Calculated properties

Q: What does MVS give for Hg₄Se₃S in P1̄?
A: The onset of strong absorption (10 per μm) is 3.054 eV, the refractive index at 589 nm is 2.934, the extinction coefficient at 589 nm is 0.037, the refractive index at 193 nm is 1.557 and the extinction coefficient at 193 nm is 1.974.

Task: estimate the mBEEF result for In₃Al₂As₃Sb₂ in Imm2.
Answer: onset of strong absorption (10 per μm) 1.978 eV, reflectance at 589 nm 36.86 %, refractive index at 589 nm 3.978, extinction coefficient at 589 nm 0.648, refractive index at 193 nm 1.110 and extinction coefficient at 193 nm 2.299

Q: What does HSE06 give for CuGa₄AlTe₈ in P4̄2m (+3% uniaxial strain along [001], other dimensions held)?
A: The onset of strong absorption (10 per μm) is 2.482 eV, the reflectance at 589 nm is 27.62 %, the refractive index at 589 nm is 3.189, the extinction coefficient at 589 nm is 0.275, the refractive index at 193 nm is 1.804 and the extinction coefficient at 193 nm is 2.388.

Q: What does r²SCAN give for PdTeO₃ in P2₁/m (+2% biaxial strain in the (001) plane)?
A: The onset of strong absorption (10 per μm) is 2.171 eV, the reflectance at 589 nm is 24.34 %, the refractive index at 589 nm is 2.884, the extinction coefficient at 589 nm is 0.404, the refractive index at 193 nm is 1.879 and the extinction coefficient at 193 nm is 1.300.

Task: estimate the PBEsol result for Cd₃ZnS₄ in R3̄m (at 4 GPa).
Answer: onset of strong absorption (10 per μm) 2.656 eV, reflectance at 589 nm 31.92 %, refractive index at 589 nm 3.596, extinction coefficient at 589 nm 0.078, refractive index at 193 nm 1.480 and extinction coefficient at 193 nm 2.163

Q: What does HSE06 give for Zn4HfGeO8 in C2/m?
A: The onset of strong absorption (10 per μm) is 5.497 eV, the reflectance at 589 nm is 9.529 %, the refractive index at 589 nm is 1.893, the extinction coefficient at 589 nm is 0.000, the refractive index at 193 nm is 2.197 and the extinction coefficient at 193 nm is 0.237.

Task: estimate the r²SCAN result for stannite Cu₂ZnGeS₄.
Answer: onset of strong absorption (10 per μm) 1.857 eV, reflectance at 589 nm 26.38 %, refractive index at 589 nm 2.969, extinction coefficient at 589 nm 0.615, refractive index at 193 nm 2.425 and extinction coefficient at 193 nm 1.553
Measurements on Cu2ZnGeS4 (I-4) find a refractive index of 2.65 (at 886 nm, variable-angle spectroscopic ellipsometry).

Task: estimate the r²SCAN result for Be₄MgTe₅ in I4̄m2.
Answer: onset of strong absorption (10 per μm) 3.903 eV, reflectance at 589 nm 21.89 %, refractive index at 589 nm 2.758, extinction coefficient at 589 nm 0.000, refractive index at 193 nm 1.726 and extinction coefficient at 193 nm 2.998

Task: estimate the HSE06 result for Y2SiCrO8 in I-4 (at 2 GPa).
Answer: onset of strong absorption (10 per μm) 2.290 eV, reflectance at 589 nm 21.82 %, refractive index at 589 nm 2.739, extinction coefficient at 589 nm 0.184, refractive index at 193 nm 1.849 and extinction coefficient at 193 nm 0.718

Q: What does TASK give for SnPbSeTe in P4/nmm (-1.5% biaxial strain in the (001) plane)?
A: The onset of strong absorption (10 per μm) is 1.090 eV, the reflectance at 589 nm is 53.62 %, the refractive index at 193 nm is 0.841 and the extinction coefficient at 193 nm is 1.563.

Q: What does r²SCAN+rVV10 give for ZrS₂O₈ in C2/m?
A: The onset of strong absorption (10 per μm) is 4.674 eV, the reflectance at 589 nm is 8.741 %, the refractive index at 589 nm is 1.839, the extinction coefficient at 589 nm is 0.000, the refractive index at 193 nm is 1.971 and the extinction coefficient at 193 nm is 0.214.

Q: What does r²SCANh give for cubic LaAlO₃ in Pm3̄m?
A: The onset of strong absorption (10 per μm) is 5.939 eV, the reflectance at 589 nm is 11.96 %, the refractive index at 589 nm is 2.058, the extinction coefficient at 589 nm is 0.000, the refractive index at 193 nm is 2.891 and the extinction coefficient at 193 nm is 0.496.
When LaAlO3 (R-3c) is measured, the refractive index is 2 (single crystal, at 611 nm).

Task: estimate the DD-RSH-CAM result for InS in P4₁2₁2.
Answer: onset of strong absorption (10 per μm) 3.310 eV, reflectance at 589 nm 17.47 %, refractive index at 589 nm 2.436, extinction coefficient at 589 nm 0.000, refractive index at 193 nm 2.067 and extinction coefficient at 193 nm 1.664

Task: estimate the r²SCAN result for PbSnO₃ in R3c.
Answer: onset of strong absorption (10 per μm) 3.755 eV, reflectance at 589 nm 17.34 %, refractive index at 589 nm 2.427, extinction coefficient at 589 nm 0.000, refractive index at 193 nm 2.534 and extinction coefficient at 193 nm 1.498

Q: What does r²SCAN give for Al₃AsS₃ in Cm?
A: The onset of strong absorption (10 per μm) is 3.959 eV, the reflectance at 589 nm is 18.43 %, the refractive index at 589 nm is 2.505, the extinction coefficient at 589 nm is 0.006, the refractive index at 193 nm is 2.344 and the extinction coefficient at 193 nm is 2.215.

Q: What does revM11 give for BSe in P-3m1?
A: The onset of strong absorption (10 per μm) is 8.783 eV, the reflectance at 589 nm is 12.82 %, the refractive index at 589 nm is 2.115, the extinction coefficient at 589 nm is 0.000, the refractive index at 193 nm is 2.395 and the extinction coefficient at 193 nm is 0.000.

Task: estimate the evGW@r²SCAN result for Sc₆TeO₁₂ in R3̄ (at 8 GPa).
Answer: onset of strong absorption (10 per μm) 7.733 eV, reflectance at 589 nm 9.892 %, refractive index at 589 nm 1.918, extinction coefficient at 589 nm 0.000, refractive index at 193 nm 2.226 and extinction coefficient at 193 nm 0.000

Task: estimate the mTASK result for Cd₂SnSSe₂ in P3̄m1.
Answer: onset of strong absorption (10 per μm) 1.978 eV, reflectance at 589 nm 46.27 %, refractive index at 589 nm 5.000, extinction coefficient at 589 nm 1.104, refractive index at 193 nm 1.138 and extinction coefficient at 193 nm 2.007

Task: estimate the GW (G0W0 from r²SCAN) result for SrBi₂O₆ in P3̄1m (+1% uniaxial strain along [11-20]).
Answer: onset of strong absorption (10 per μm) 3.672 eV, reflectance at 589 nm 11.90 %, refractive index at 589 nm 2.053, extinction coefficient at 589 nm 0.000, refractive index at 193 nm 2.077 and extinction coefficient at 193 nm 0.552

Task: estimate the HSE06 result for YSeH in P6̄m2.
Answer: onset of strong absorption (10 per μm) 3.753 eV, reflectance at 589 nm 23.36 %, refractive index at 589 nm 2.871, extinction coefficient at 589 nm 0.000, refractive index at 193 nm 2.516 and extinction coefficient at 193 nm 2.320

Q: What does mBJ give for CsClF₆ in R3̄?
A: The onset of strong absorption (10 per μm) is 3.888 eV, the reflectance at 589 nm is 7.354 %, the refractive index at 589 nm is 1.744, the extinction coefficient at 589 nm is 0.000, the refractive index at 193 nm is 1.644 and the extinction coefficient at 193 nm is 0.000.

Q: What does BEEF-vdW give for Cd₄ZnS₅ in I4̄m2 (-2.4% biaxial strain in the (001) plane)?
A: The onset of strong absorption (10 per μm) is 2.718 eV, the reflectance at 589 nm is 20.47 %, the refractive index at 589 nm is 2.619, the refractive index at 193 nm is 2.017 and the extinction coefficient at 193 nm is 1.608.

Q: What does HSE06 give for Ba₂LaAcO₄Br₂ in Amm2 (on the lattice of Ba2LaAcO4I2)?
A: The onset of strong absorption (10 per μm) is 5.557 eV, the reflectance at 589 nm is 8.971 %, the refractive index at 589 nm is 1.855, the extinction coefficient at 589 nm is 0.000, the refractive index at 193 nm is 2.471 and the extinction coefficient at 193 nm is 0.438.

Q: What does PBEsol give for InSO₃H in P1̄?
A: The onset of strong absorption (10 per μm) is 3.498 eV, the reflectance at 589 nm is 14.51 %, the refractive index at 589 nm is 2.229, the extinction coefficient at 589 nm is 0.046, the refractive index at 193 nm is 2.037 and the extinction coefficient at 193 nm is 0.957.